First-principles data

We ran SevenNet-l3i5 (machine-learned potential) on Ni<sub>2</sub>FeMn (Pmmm, #47) (+1.5% uniaxial strain along [001]) (remark: not the ground state) and found that its volume is 11.4 Å³ per atom.

When Pd3S (Cmcm) is calculated with PET-MAD-S 1.6 (machine-learned potential), the volume is 15.8 Å³ per atom.

We ran SOGGA on MoW<sub>4</sub>Nb<sub>3</sub> (I4/mmm, #139) and found that its volume is 16.1 Å³ per atom.

When NiAuBa<sub>2</sub>Sb<sub>2</sub> (P-6m2, #187) is calculated with HSE12, the volume is 29.8 Å³ per atom.

When VCsCl<sub>3</sub> (P6<sub>3</sub>/mmc, #194) (+1.5% biaxial strain in the (0001) plane) is calculated with PET-OMat-S (machine-learned potential), the volume is 30.6 Å³ per atom. In experiments on unstrained VCsCl3 (P63/mmc), the volume is 26.79 Å³/atom (diffraction).

When Pb2CaB6O12 (R-3) (-1.5% biaxial strain in the (0001) plane) is calculated with rev-vdW-DF2, the volume is 11.6 Å³ per atom.

We ran BEEF-vdW on In<sub>2</sub>AgNi<sub>2</sub>Pd<sub>3</sub> (R3m, #160) and found that its volume is 16.2 Å³ per atom.

When SnCdPb<sub>2</sub>Te<sub>4</sub> (R3m, #160) (-0.5% uniaxial strain along [0001]) is calculated with GGA-PBEsol, the volume is 31.1 Å³ per atom.

We ran rSCAN on Au (P6/mmm, #191) and found that its volume is 19.1 Å³ per atom. As measured, Au (Fm-3m) has a volume of 16.88 Å³/atom (293 K, diffraction).

We ran GGA-PBEsol on NbSrPO<sub>2</sub> (P4/mmm, #123) and found that its volume is 16.3 Å³ per atom.

When Bi<sub>2</sub>GaMgPd<sub>8</sub>Mn<sub>4</sub> (C2/m, #12) is calculated with GGA-PBEsol, the volume is 15.9 Å³ per atom.

We ran GGA-PBEsol on Bi<sub>2</sub>Hf (Pnma, #62) and found that its volume is 25.8 Å³ per atom.

We ran LDA on Zr<sub>4</sub>Se<sub>2</sub>TeS<sub>5</sub> (Cm, #8) and found that its volume is 23.0 Å³ per atom.

When Ba2SrFeSe6 (I4/m) is calculated with r²SCAN, the volume is 29.4 Å³ per atom.

When Cu2ZnTiS2Se2 (P1) is calculated with PET-OMat-S (machine-learned potential), the volume is 20.8 Å³ per atom.

We ran r²SCAN on NiCo<sub>2</sub>Ir (I4/mmm, #139) (remark: doubtful: a missing or small moment may come from starting with too little spin, or none) and found that its volume is 11.2 Å³ per atom.

We ran HSE on Al<sub>4</sub>Ga<sub>2</sub>N<sub>3</sub>P<sub>3</sub> (Cm, #8) (-2% biaxial strain in the (100) plane) and found that its volume is 14.6 Å³ per atom.

We ran HSE06+D3 on Al<sub>2</sub>In<sub>2</sub>STe<sub>3</sub> (P3m1, #156) (+1% biaxial strain in the (0001) plane) and found that its volume is 32.0 Å³ per atom.

When FeRbCl₃ (Pm-3m, #221) (uniaxially strained by -0.75% along [001]) is calculated with PET-OMat-S (machine-learned potential), the volume is 25.0 Å³ per atom.

We ran PET-MAD-S 1.6 (machine-learned potential) on PdB (Cmcm, #63) and found that its volume is 10.4 Å³ per atom.

We ran HSE on NbAlSr<sub>2</sub>O<sub>6</sub> (P4/mmm, #123) (P4/mmm order with 67% unlike pairs) and found that its volume is 11.9 Å³ per atom.

We ran SevenNet-0 (machine-learned potential) on CoRu<sub>3</sub>Ta<sub>4</sub> (I4/mmm, #139) and found that its volume is 15.9 Å³ per atom.

We ran LDA on CuO2 (R-3m) and found that its volume is 9.3 Å³ per atom. Experiment gives CuO2 (Fmmm) a volume of 18.93 Å³/atom (diffraction).

We ran r²SCAN on MnTbSb<sub>2</sub> (P4/nmm, #129) (+2.4% biaxial strain in the (001) plane) and found that its volume is 25.3 Å³ per atom.

We ran HSE on GaB<sub>4</sub>As<sub>3</sub>PSb (P1, #1) (at 6 GPa) and found that its volume is 14.8 Å³ per atom.

We ran SevenNet-0 (machine-learned potential) on Mn2FeAs (F-43m) (+0.5% uniaxial strain along [111]) and found that its volume is 11.6 Å³ per atom.

We ran r²SCAN on Sn<sub>2</sub>ZrHfS<sub>8</sub> (C2/m, #12) and found that its volume is 23.7 Å³ per atom.

We ran GGA-PBEsol on Ti2Rh2Co2ZnAl (P-4m2) (P-4m2 order with 67% unlike pairs) and found that its volume is 12.8 Å³ per atom.

When WTiZr<sub>2</sub>N<sub>4</sub> (C2/m, #12) is calculated with GGA-PBEsol, the volume is 10.6 Å³ per atom.

When Sc<sub>5</sub>Sb<sub>4</sub>O (Immm, #71) is calculated with MACE-MPA-0 (machine-learned potential), the volume is 22.5 Å³ per atom.

We ran MACE-MPA-0 (machine-learned potential) on CoV<sub>7</sub> (I4/mmm, #139) and found that its volume is 13.0 Å³ per atom.

When Sn<sub>5</sub>S<sub>7</sub> (P-3m1, #164) (+1.6% biaxial strain in the (0001) plane) is calculated with r2SCAN+rVV10, the volume is 23.5 Å³ per atom.